When γ-molybdenum monocarbide is calculated with PBEsol, the volume per atom is 10 Å³/atom.
We ran PET-MAD-S 1.6 (machine-learned potential) on Ge2 Pb3 Ru1 Y3 [#189] and found that its volume per atom is 24 Å³/atom.
We ran PBEsol on Hf4 Ru3 Zn1 [#123] and found that its volume per atom is 17 Å³/atom.
We ran r2SCAN+D3(BJ) on C4Br6 [C2/m] and found that its volume per atom is 31 Å³/atom.
We ran MACE-MPA-0 (machine-learned potential) on Ga1 Ni2 Pt1 Sc4 [#166] and found that its volume per atom is 17 Å³/atom.
We ran PET-MAD-S 1.6 (machine-learned potential) on BaSrNiSbO6 [F-43m] (+2% biaxial strain in the (001) plane) and found that its volume per atom is 13 Å³/atom.
We ran PBEsol on sodium hydrogen selenide (NaHSe) [#11] and found that its volume per atom is 19 Å³/atom.
When orthorhombic tungsten phosphide is calculated with LDA, the volume per atom is 14 Å³/atom. In the lab, it shows a volume of 14.39 Å³/atom (diffraction).